- Sn3Ge3N8 in R3, neutral Ge vacancy, 28-atom cell, from the pure elements: PET-OMat-S (machine-learned potential) formation energy E_f 6.81 eV
- Zr2Ir in I4/mcm, no. 140, (101) slab, slab thickness = 4.3 Å: DFT-PBEsol electron work function 3.69 eV
- TlAs, (110)-cut slab, roughly 9 Å in thickness, outermost As sites occupied by Bi: PBE+D3(BJ) D(E) averaged from about 0.2 eV below to about 0.2 eV above E_F 0.167 states/eV per atom
- In2GaSb3 in I-4m2, no. 119, (100) slab, slab thickness = 9.2 Å: DFT-PBE electron affinity 4.03 eV
- In2Hf2O7 in C2/m, no. 12: AM05 E_f -2.52 eV per atom
- TiNbC2 in P4/mmm, no. 123, (110) slab, slab thickness = 8.8 Å: DFT-PBE (remark: doubtful: it includes the strain energy of another functional's geometry) surface energy 1.44 J m-2
- Sn2SiGe3 in Cm, no. 8: DFT-PBEsol average distance d_avg from Si to the 4 nearest atoms 2.484 Å, average distance d_avg from Ge to the 4 nearest atoms 2.550 Å
- ordered Sc0.5In0.5N in Pmmn, no. 59: MACE-MPA-0+D3(BJ) (machine-learned potential) cell volume per atom 11.9 Å³ per atom
- SrCa3Mg8 in P3m1, Na substituting for Ca (next to 1 Ca, 12 Mg and 3 Sr), 1 in 9: vdW-DF D(E) averaged from about 0.4 eV below to about 0.4 eV above E_F 0.678 states/eV per atom
- ThRu2B2 in Fddd, no. 70: DFT-r2SCAN cell volume per atom 14.9 Å³ per atom
- Si7C in P-43m, no. 215, neutral Si vacancy (VSi) (next to 1 C), supercell of 32 atoms: DFT-PBE largest host-atom relaxation distance 0.412 Å
- ordered Hf0.25Ti0.75N in R-3m, no. 166, neutral N vacancy (VN) (next to 6 Ti), supercell of 32 atoms: DFT-r2SCAN D(E) averaged from about 0.4 eV below to about 0.4 eV above E_F 0.396 states/eV per atom
- InGaAl2O6 in R3, no. 146: SevenNet-l3i5+D3(BJ) (machine-learned potential) cell volume per atom 9.9 Å³ per atom
- Zr3WRu2Si3 in Amm2, no. 38: BLYP D(E) averaged from about 0.2 eV below to about 0.2 eV above E_F 0.395 states/eV per atom
- ScCuSi in P-62m, no. 189, (10-10) slab, slab thickness = 16.4 Å: DFT-r2SCAN (remark: doubtful: it includes the strain energy of another functional's geometry) surface energy 1.93 J m-2
- rock-salt TiC: DFT-r2SCAN cell volume per atom 10.1 Å³ per atom [experimental value: volume 10.13 Å³/atom (diffraction)]
- hexagonal TaSi2, (0001) slab, slab thickness = 4.4 Å: DFT-PBE D(E) averaged from about 0.2 eV below to about 0.2 eV above E_F 0.605 states/eV per atom
- Zr2CN in P4/mmm, no. 123: r2SCAN+SOC D(E) averaged from about 0.2 eV below to about 0.2 eV above E_F 0.231 states/eV per atom, average band velocity magnitude at E_F 8.593 10⁵ m/s
- LiCa2Mg2B3N6 in Fmmm: PET-OMat-S (machine-learned potential) K_0 92 GPa
- Cs2Se3 in Cmc21, no. 36, (100) slab, slab thickness = 12.2 Å: DFT-PBEsol (remark: doubtful: it includes the strain energy of another functional's geometry) surface energy 0.19 J m-2
- Pb4SnTe5 in C2/m, no. 12, neutral antisite Sn on the Pb sublattice (SnPb) (site 1 of 2), supercell of 30 atoms: DFT-PBEsol mean radial displacement of the defect's first coordination shell (positive outward) -0.052 Å, largest host-atom relaxation distance 0.063 Å
- BaCd11 in I41/amd, Hg substituting for Cd (site 2 of 3), 1 in 22: DFT-PBEsol (remark: doubtful: the average over energy may be far from the value at the Fermi level itself, and can even change the other way) D(E) averaged from about 0.4 eV below to about 0.4 eV above E_F 0.263 states/eV per atom
- ordered Mg0.5Cd0.5Te in R3m, no. 160, (11-20) slab, slab thickness = 7.0 Å: PET-OMAD-S (machine-learned potential) surface energy 0.32 J m-2
- CdSnSeTe in R3m, no. 160, neutral antisite Sn on the Te sublattice (SnTe), 28-atom supercell, referenced to the pure elements: DFT-PBE formation energy E_f 1.26 eV
- ordered In0.5Ga0.5S in R3m, no. 160, ultrathin sheet, 1-layer: DFT (LDA) energy of cleavage 0.16 J m-2
- GeS, ultrathin sheet: LDA+SOC electron affinity 3.68 eV
- bcc Fe in Im-3m, no. 229, Mo on a lattice site (MoFe), 1-in-32 replacement: DFT-r2SCAN (remark: doubtful) D(E) averaged from about 0.4 eV below to about 0.4 eV above E_F 0.758 states/eV per atom, spin polarization near the Fermi level -48.49 %, cell spin magnetic moment 78.01 μ_B, maximum atom-resolved spin moment 2.699 μ_B
- HfPdSi in Pnma, no. 62, (010) slab, slab thickness = 7.8 Å: DFT-PBE nearest-neighbor distance averaged over all atoms 2.542 Å, slab thickness between the outermost nuclei 6.089 Å, shortest interatomic distance d_min 2.420 Å
- InGaAl4N6 in Cm: DFT-PBEsol density 4.587 g/cm³, nearest-neighbor distance averaged over all atoms 1.914 Å, a 11.71 Å, unit-cell parameter b 3.185 Å, unit-cell edge length c 7.563 Å, β (conventional cell) 104.9 °
- γ-GaSe in R3m, no. 160, ultrathin sheet, thickness of 3 layers: DFT-PBE IP 5.35 eV [experimental value: GaSe (phase not stated): ionisation energy 5.4 eV]
- Cd2SnO4 in Pbam, (010) surface, 14.9 Å film: PBE+D3(BJ) calculated E_g 0.59 eV
- ordered GaSb0.75P0.25 in P-43m, no. 215, neutral Ga vacancy (VGa), supercell of 32 atoms: DFT-PBE (remark: doubtful) D(E) averaged from about 0.4 eV below to about 0.4 eV above E_F 0.286 states/eV per atom